- La2MnAlO6 [R-3]: TASK net magnetization 0.40 μ_B/atom
- ordered Mg0.25Cd0.75 [Pmmn, No. 59]: PBEsol mean atomic volume 20.5 Å³ per atom; vs experiment: Mg0.25Cd0.75 (P63/mmc): volume = 21.22 Å³/atom (diffraction)
- TlHgCsCl6 [P312, No. 149], +3% uniaxial strain along [11-20]: HSE06 unit-cell edge length c 7.712 Å, D_calc 3.869 g/cc, average distance from each atom to its closest neighbor 2.700 Å, shortest Hg–X distance (X in the first shell) 2.626 Å, maximum first-shell Hg–neighbour separation r_max 2.796 Å, avg. transverse strain εT -1.316 %
- Pt3NiO8 [P-3m1, No. 164], +2.25% biaxial strain in the (0001) plane: rev-vdW-DF2 mean atomic volume 11.5 Å³ per atom
- CaScAl6 [P4/mmm], +1.5% biaxial strain in the (001) plane: PBEsol mean atomic volume 18.5 Å³ per atom
- InLaTeSe [R3m, No. 160]: SevenNet-0 (machine-learned potential) Hill shear modulus 12.42 GPa, modulus of elasticity (Hill average) 32.49 GPa, elastic tensor component C11 49.72 GPa, elastic tensor component C12 20.29 GPa, elastic tensor component C13 20.44 GPa, elastic tensor component C33 35.69 GPa
- AlWMo4 [C2/m, No. 12], +2% biaxial strain in the (001) plane, other dimensions held: HSE06 computed E_gap 0.00 eV
- CdPb3S4 [P-43m, No. 215]: LDA E_form -0.37 eV per atom
- Ga3Au3Se4Te2, 2D sheet, on the lattice of In3Ga3Se4Te2: r²SCAN (remark: doubtful) vacuum work function 5.57 eV
- Ni3Pd2Fe3Mn2 [P4/mmm, No. 123], on the lattice of Mn2Fe3Co2Ni3: PBEsol computed E_gap 0.00 eV
- Au2LuYBa2Te6 [C2/m, No. 12]: HISS+SOC computed Eg^dir 1.413 eV, orientationally averaged effective hole mass (harmonic average) 0.250 m₀
- Sn2HfSe3S3 [R3, No. 146]: PBEsol0 computed E_gap 1.77 eV
- Sn3Cd3Se5Te [C2/m, No. 12]: vdW-DF3-opt2 density of states within about 0.4 eV of the Fermi energy 0.203 states/eV per atom
- cubic thallium(I) bromide [Pm-3m, No. 221]: GLLB-SC CBM effective mass 0.25 m₀; vs experiment: electron mass = 0.5 m_e (cubic, polaron)
- hydrogen chloride [Fm-3m, No. 225], at 1.5 GPa: SCAN reflectance at 589 nm 35.97 %, real refractive index (589 nm) 3.660, extinction coefficient κ (λ = 589 nm) 1.072, real refractive index (193 nm) 0.118, extinction coefficient κ (λ = 193 nm) 1.599
- chlorine [C2/m, No. 12]: DD-PBE0 computed E_gap 4.61 eV